formula  space group  system  functional  remark  result  experiment
Ag₂H₆SeSO₁₀  P1  -  DFT-PBEsol  -  arithmetic mean of the Voigt and Reuss shear moduli 8.16 GPa; VRH-averaged elastic modulus E 22.53 GPa; νH 0.381; polycrystalline longitudinal sound velocity 3.451 km/s; transverse sound velocity vt of the polycrystalline aggregate 1.515 km/s; elastic Debye temperature θD 225.5 K  -
Zn₅STe₄  R3m  -  PET-MAD-S 1.6 (machine-learned potential)  -  arithmetic mean of the Voigt and Reuss shear moduli 25.60 GPa; VRH-averaged elastic modulus E 65.74 GPa; νH 0.284; polycrystalline longitudinal sound velocity 3.962 km/s; transverse sound velocity vt of the polycrystalline aggregate 2.175 km/s; elastic Debye temperature θD 241.6 K  -
SnPdCoAg  Pm  -  PET-OMat-S (machine-learned potential)  -  arithmetic mean of the Voigt and Reuss shear moduli 24.72 GPa; VRH-averaged elastic modulus E 68.82 GPa; νH 0.392; polycrystalline longitudinal sound velocity 3.743 km/s; transverse sound velocity vt of the polycrystalline aggregate 1.577 km/s; elastic Debye temperature θD 209.1 K  -
SiO2  I41/amd  -  DFT-PBEsol  -  arithmetic mean of the Voigt and Reuss shear moduli 155.8 GPa; VRH-averaged elastic modulus E 383.2 GPa; E − E(P3221) 125.1 meV per atom  SiO2 (amorphous, glass): shear modulus = 31 GPa; SiO2 (amorphous, vitreous): Young's modulus = 73 GPa (298 K)
LuRu3Si2  P6/mmm  -  PET-MAD-S 1.6 (machine-learned potential)  -  arithmetic mean of the Voigt and Reuss shear moduli 101.5 GPa; VRH-averaged elastic modulus E 260.0 GPa; stiffness matrix element C11 307.2 GPa; stiffness matrix element C12 112.2 GPa; stiffness matrix element C13 154.0 GPa; stiffness matrix element C33 342.6 GPa  -
Au3TaSe2Te2  Cmm2  -  PET-OMat-S (machine-learned potential)  -  arithmetic mean of the Voigt and Reuss shear moduli 13.78 GPa; VRH-averaged elastic modulus E 35.16 GPa; νH 0.276; polycrystalline longitudinal sound velocity 2.365 km/s; transverse sound velocity vt of the polycrystalline aggregate 1.316 km/s; elastic Debye temperature θD 139.0 K  -
Sc5InN6  P-3m1  -  DFT-PBEsol  -  arithmetic mean of the Voigt and Reuss shear moduli 143.5 GPa; VRH-averaged elastic modulus E 350.0 GPa; stiffness matrix element C11 420.2 GPa; stiffness matrix element C12 108.2 GPa; stiffness matrix element C13 100.4 GPa  -
SnZnNa₂O₄  P1  -  MACE-MPA-0+D3(BJ) (machine-learned potential)  -  arithmetic mean of the Voigt and Reuss shear moduli 56.84 GPa; VRH-averaged elastic modulus E 143.5 GPa; frequency of the highest optical mode at Γ in the computed cell 593.4 cm-1; relative energy E_rel (reference: C2/m ordering) 12.56 meV per atom; νH 0.262; polycrystalline longitudinal sound velocity 5.796 km/s  -
MgZn5STe5  P3m1  -  PET-MAD-S 1.6 (machine-learned potential)  -  arithmetic mean of the Voigt and Reuss shear moduli 21.86 GPa; VRH-averaged elastic modulus E 56.79 GPa; stiffness matrix element C11 78.00 GPa; stiffness matrix element C12 33.26 GPa; stiffness matrix element C13 26.76 GPa; stiffness matrix element C33 95.09 GPa  -
Hf2Ti3MoN6  Cm  -  SevenNet-0 (machine-learned potential)  -  arithmetic mean of the Voigt and Reuss shear moduli 86.56 GPa; VRH-averaged elastic modulus E 233.6 GPa; νH 0.349; polycrystalline longitudinal sound velocity 6.438 km/s; transverse sound velocity vt of the polycrystalline aggregate 3.096 km/s; elastic Debye temperature θD 474.3 K  -
Ga3AlPBi3  Cm  -  PET-MAD-S 1.6 (machine-learned potential)  -  arithmetic mean of the Voigt and Reuss shear moduli 27.77 GPa; VRH-averaged elastic modulus E 69.62 GPa; νH 0.254; polycrystalline longitudinal sound velocity 3.619 km/s; transverse sound velocity vt of the polycrystalline aggregate 2.079 km/s; elastic Debye temperature θD 224.1 K  -
silicon-III  -  -  r2SCAN+rVV10  doubtful  arithmetic mean of the Voigt and Reuss shear moduli 73.09 GPa; VRH-averaged elastic modulus E 174.2 GPa; stiffness matrix element C11 193.3 GPa; stiffness matrix element C12 44.53 GPa; stiffness matrix element C44 72.23 GPa; νH 0.192  Si (Fd-3m): Young's modulus = 160 GPa (roughly), Poisson's ratio = 0.223 (isotropic aggregate from single-crystal elastic data); Si (diamond cubic, Fd-3m): shear modulus = 63.7 GPa (300 K, square root of c44(c11-c12)/2 from single-crystal constants)
SrCu2S2  I4/mmm  on the lattice of BaCu2S2  PET-OMat-S (machine-learned potential)  -  arithmetic mean of the Voigt and Reuss shear moduli 16.43 GPa; VRH-averaged elastic modulus E 44.53 GPa; stiffness matrix element C11 110.7 GPa; stiffness matrix element C12 13.20 GPa; stiffness matrix element C13 28.68 GPa; stiffness matrix element C33 97.98 GPa  -
TiNbCN  P4/mmm  -  PET-OMat-S (machine-learned potential)  -  arithmetic mean of the Voigt and Reuss shear moduli 171.9 GPa; VRH-averaged elastic modulus E 429.9 GPa; stiffness matrix element C11 497.3 GPa; stiffness matrix element C12 218.3 GPa; stiffness matrix element C13 136.3 GPa; stiffness matrix element C33 609.2 GPa  TiNbCN (alloy, Fm-3m): Young's modulus = 460 GPa (sound velocity)
W₂VTi  P2/m  -  PET-OMat-S (machine-learned potential)  -  arithmetic mean of the Voigt and Reuss shear moduli 52.41 GPa; VRH-averaged elastic modulus E 145.0 GPa; νH 0.383; polycrystalline longitudinal sound velocity 4.712 km/s; transverse sound velocity vt of the polycrystalline aggregate 2.049 km/s; elastic Debye temperature θD 276.2 K  -
Ga₂Cd₃O₆  R3m  -  DFT-PBEsol  -  arithmetic mean of the Voigt and Reuss shear moduli 17.70 GPa; VRH-averaged elastic modulus E 50.86 GPa; stiffness matrix element C11 144.0 GPa; stiffness matrix element C12 124.9 GPa; stiffness matrix element C13 109.2 GPa; stiffness matrix element C33 259.6 GPa  -
Pt3Au5  P4mm  -  PET-OMat-S (machine-learned potential)  -  arithmetic mean of the Voigt and Reuss shear moduli 24.94 GPa; VRH-averaged elastic modulus E 71.33 GPa; stiffness matrix element C11 220.6 GPa; stiffness matrix element C12 133.2 GPa; stiffness matrix element C13 159.2 GPa; stiffness matrix element C33 189.5 GPa  -
RbNaTiF6  F-43m  -  DFT-PBE  -  arithmetic mean of the Voigt and Reuss shear moduli 15.48 GPa; VRH-averaged elastic modulus E 39.67 GPa; stiffness matrix element C11 53.87 GPa; stiffness matrix element C12 18.51 GPa; stiffness matrix element C44 14.16 GPa  -
GaIn₂Sb₃  P3m1  -  MACE-MPA-0 (machine-learned potential)  -  arithmetic mean of the Voigt and Reuss shear moduli 19.40 GPa; VRH-averaged elastic modulus E 50.63 GPa; stiffness matrix element C11 74.55 GPa; stiffness matrix element C12 29.67 GPa; stiffness matrix element C13 24.67 GPa; stiffness matrix element C33 82.28 GPa  -
Hf₅As₅O₂  C2/m  -  SevenNet-0 (machine-learned potential)  -  arithmetic mean of the Voigt and Reuss shear moduli 25.26 GPa; VRH-averaged elastic modulus E 70.79 GPa; νH 0.402; polycrystalline longitudinal sound velocity 3.882 km/s; transverse sound velocity vt of the polycrystalline aggregate 1.575 km/s; elastic Debye temperature θD 203.9 K  -
InTaO3  R32  -  DFT-PBE  -  arithmetic mean of the Voigt and Reuss shear moduli 23.01 GPa; VRH-averaged elastic modulus E 64.51 GPa; stiffness matrix element C11 142.4 GPa; stiffness matrix element C12 96.73 GPa; stiffness matrix element C13 85.21 GPa; stiffness matrix element C33 164.3 GPa  -
rock-salt LiCl  Fm-3m  -  MACE-MPA-0 (machine-learned potential)  -  arithmetic mean of the Voigt and Reuss shear moduli 21.77 GPa; VRH-averaged elastic modulus E 55.27 GPa; stiffness matrix element C11 61.72 GPa; stiffness matrix element C12 29.07 GPa; stiffness matrix element C44 26.40 GPa; νH 0.269  shear modulus = 19.3 GPa, Young's modulus = 47.97 GPa (NaCl structure, polycrystal, 298 K, Voigt-Reuss-Hill average of single-crystal constants, from single-crystal elastic constants), C11 = 48.3 GPa (300 K), C12 = 22.8 GPa (single crystal, 300 K), C44 = 24.6 GPa (single crystal, 300 K), Poisson's ratio = 0.244 (single crystal, 300 K)
VNb₂Ti₂N₅  R3m  -  MACE-MPA-0 (machine-learned potential)  -  arithmetic mean of the Voigt and Reuss shear moduli 127.2 GPa; VRH-averaged elastic modulus E 330.1 GPa; stiffness matrix element C11 439.4 GPa; stiffness matrix element C12 167.2 GPa; stiffness matrix element C13 218.6 GPa; stiffness matrix element C33 354.6 GPa  -
Ga₄As₃Sb  Amm2  -  PET-MAD-S 1.6+D3(BJ) (machine-learned potential)  -  arithmetic mean of the Voigt and Reuss shear moduli 37.90 GPa; VRH-averaged elastic modulus E 94.35 GPa; νH 0.245; empirical Vickers hardness estimate 5.723 GPa; polycrystalline longitudinal sound velocity 4.545 km/s; transverse sound velocity vt of the polycrystalline aggregate 2.642 km/s  -
NbHfEuKO₆  P4₂/mmc  -  SevenNet-0 (machine-learned potential)  -  arithmetic mean of the Voigt and Reuss shear moduli 92.41 GPa; VRH-averaged elastic modulus E 233.9 GPa; frequency of the highest optical mode at Γ in the computed cell 834.2 cm-1; relative energy E_rel (reference: F4̄3m ordering) 4.543 meV per atom; νH 0.266; polycrystalline longitudinal sound velocity 6.560 km/s  -
Zn₆MgO₇  Imm2  -  rigid-ion Morse (force field)  -  arithmetic mean of the Voigt and Reuss shear moduli 36.78 GPa; VRH-averaged elastic modulus E 101.8 GPa; νH 0.384; polycrystalline longitudinal sound velocity 6.051 km/s; transverse sound velocity vt of the polycrystalline aggregate 2.622 km/s; elastic Debye temperature θD 388.2 K  -
Al₂In₂PSb₃  R3m  -  PET-OMAD-S (machine-learned potential)  -  arithmetic mean of the Voigt and Reuss shear moduli 21.75 GPa; VRH-averaged elastic modulus E 57.02 GPa; stiffness matrix element C11 79.71 GPa; stiffness matrix element C12 33.65 GPa; stiffness matrix element C13 32.00 GPa; stiffness matrix element C33 98.28 GPa  -
cesium bismuthide  Fm3̄m  on the lattice of Rb3Bi  SevenNet-l3i5 (machine-learned potential)  -  arithmetic mean of the Voigt and Reuss shear moduli 6.62 GPa; VRH-averaged elastic modulus E 16.93 GPa; stiffness matrix element C11 16.56 GPa; stiffness matrix element C12 10.82 GPa; stiffness matrix element C44 11.46 GPa; νH 0.278  -
In₂SeS  R3m  -  PET-OMAD-S+D3(BJ) (machine-learned potential)  -  arithmetic mean of the Voigt and Reuss shear moduli 18.58 GPa; VRH-averaged elastic modulus E 47.42 GPa; stiffness matrix element C11 74.39 GPa; stiffness matrix element C12 29.85 GPa; stiffness matrix element C13 21.94 GPa; stiffness matrix element C33 39.99 GPa  -
NiFe₂Mn₂  Fmm2  -  PET-OMat-S (machine-learned potential)  -  arithmetic mean of the Voigt and Reuss shear moduli 53.90 GPa; VRH-averaged elastic modulus E 145.1 GPa  -
NiAg  P3m1  -  EAM (force field)  -  arithmetic mean of the Voigt and Reuss shear moduli 37.36 GPa; VRH-averaged elastic modulus E 101.2 GPa; stiffness matrix element C11 163.3 GPa; stiffness matrix element C12 97.23 GPa; stiffness matrix element C13 79.88 GPa; stiffness matrix element C33 200.6 GPa  -
scandium nitride  P6₃mc  on the lattice of InN  DFT-r2SCAN  -  arithmetic mean of the Voigt and Reuss shear moduli 55.18 GPa; VRH-averaged elastic modulus E 141.0 GPa; stiffness matrix element C11 193.6 GPa; stiffness matrix element C12 82.11 GPa; stiffness matrix element C13 70.61 GPa  -